Calculated properties

At the DFT-HSE06 level, spinel manganese gallate (remark: without LO-TO splitting) shows a top zone-centre optical mode of 713 cm⁻¹.
According to r2SCAN+rVV10, Ba3SnP3 (P21/c, no. 14) (remark: without LO-TO splitting) has a top zone-centre optical mode of 332 cm⁻¹.
At the r2SCAN+U level, Y2Cr2O7 pyrochlore (remark: without LO-TO splitting) shows a top zone-centre optical mode of 710 cm⁻¹.
At the DFT-r2SCAN level, Sr2La2O5 (Cmce) (remark: without LO-TO splitting) shows a top zone-centre optical mode of 516 cm⁻¹.
According to DFT-r2SCAN, ordered In0.5GaAl0.5O3 (C2/c, no. 15) (remark: without LO-TO splitting) has a top zone-centre optical mode of 759 cm⁻¹.
According to DFT-HSE06, Tb(SeO3)F (P21/m, no. 11) (remark: without LO-TO splitting) has a top zone-centre optical mode of 893 cm⁻¹.
At the DFT-HSE06 level, hafnium silicate (HfSiO4) (I41/amd, no. 141) (remark: without LO-TO splitting) shows a top zone-centre optical mode of 1030 cm⁻¹. When it is measured, the highest zone-centre phonon is 1022 cm⁻¹ (powder, Raman spectroscopy).
At the DFT-HSE06 level, brookite titanium dioxide (remark: without LO-TO splitting) shows a top zone-centre optical mode of 881 cm⁻¹. Experimentally, TiO2 (rutile, P42/mnm) has a highest zone-centre phonon of 826 cm⁻¹ (single crystal, B2g mode).
According to DFT-HSE06, Pb2MgTeO6 (Fm-3m) (remark: without LO-TO splitting) has a top zone-centre optical mode of 789 cm⁻¹. Experimentally, it has a highest zone-centre phonon of 761 cm⁻¹ (powder, Raman).
According to DFT-r2SCAN, monocalcium aluminate (CaAl2O4) (P21, no. 4) (remark: without LO-TO splitting) has a top zone-centre optical mode of 895 cm⁻¹.
At the DFT-r2SCAN level, Y2O2(O2) (C2/m, no. 12) (remark: without LO-TO splitting) shows a top zone-centre optical mode of 885 cm⁻¹.
According to DFT-r2SCAN, SmBiO4 (C2/c, no. 15) (remark: without LO-TO splitting) has a top zone-centre optical mode of 637 cm⁻¹.